Calculated properties

1. LuAu2In [Fm-3m]: DFT (r2SCAN) energy of formation -0.73 eV/atom
2. RaSr3 [Pm-3m, No. 221]: DFT (r2SCAN) energy of formation 0.03 eV/atom
3. rubidium dibromoiodate [P2_1/m, No. 11]: r²SCAN+rVV10 energy of formation -1.05 eV/atom
4. EuYbSnCl6 [P-6]: r²SCAN+rVV10 energy of formation -2.21 eV/atom
5. ZrTa [P4/nmm, No. 129]: DFT (PBEsol) energy of formation 0.07 eV/atom
6. IrPS [Pmn2_1, No. 31]: DFT (r2SCAN) energy of formation -0.85 eV/atom
7. BaAuTlPb2 [I4mm]: DFT (r2SCAN) energy of formation -0.47 eV/atom
8. ScZr3Cd4 [Im-3m, No. 229]: DFT (PBE) energy of formation -0.12 eV/atom
9. antimony sesquioxide [P4_2/nmc, No. 137]: r²SCAN+rVV10 energy of formation -1.40 eV/atom; vs measured: Sb4O6 (senarmontite, cubic, Fd-3m): formation enthalpy = -336.8 kcal/mol (298 K)
10. aurous chloride [I4_1/amd, No. 141]: r²SCAN+D4 energy of formation -0.32 eV/atom; vs measured: formation enthalpy = -35 kJ/mol (298 K, thermochemical tables)
11. Li3MgNpO6 [C2, No. 5]: DFT (r2SCAN) energy of formation -2.56 eV/atom
12. Zr3I2Br4 [Cm, No. 8]: vdW-DF-cx energy of formation -1.22 eV/atom
13. Bi2SbSe3 [P-3m1, No. 164]: r²SCAN+rVV10 energy of formation -0.36 eV/atom
14. WTeBr4 [Cc, No. 9]: r²SCAN+rVV10 energy of formation -0.41 eV/atom
15. Sr2SnS4 [Ama2, No. 40]: r²SCAN+rVV10 energy of formation -1.65 eV/atom
16. AlNb2O2(PO4)3 [P1]: DFT (r2SCAN) energy of formation -2.69 eV/atom